{"formula": "Sn₄GeS₅Se₅", "sg": "P3m1, trigonal", "case": "under biaxial strain of -4.5% in the (0001) plane", "xc": "PBE+D3(BJ)", "total energy per atom referenced to zero strain [meV per atom]": 45.27, "⟨σ_∥⟩ (tension positive) [GPa]": -7.333}
{"formula": "InGaAl₂O₆", "sg": "R3, rhombohedral", "case": "R3 ordering, 88% unlike pairs", "xc": "r²SCAN", "mean atomic volume [Å3/atom]": 9.7}
{"formula": "Cd₂HfSnO₆", "sg": "P4/m, tetragonal", "xc": "r2SCANh", "computed lowest direct bandgap [eV]": 2.697}
{"formula": "CdSe", "sg": "Fm-3m", "xc": "PBEsol", "polycrystalline Poisson's ratio ν (Hill average)": 0.314, "longitudinal acoustic velocity (polycrystalline average) [km/s]": 3.986, "S-wave velocity of the polycrystalline material [km/s]": 2.074, "Debye temperature derived from elastic moduli [K]": 245.2, "experimental value": "CdSe (P63mc): Poisson's ratio 0.37, longitudinal speed of sound 3.68 km/s (polycrystal, 295 K, ultrasonic pulse-echo), transverse speed of sound 1.622 km/s (polycrystal, 295 K, ultrasonic pulse-echo), Debye temperature 182 K"}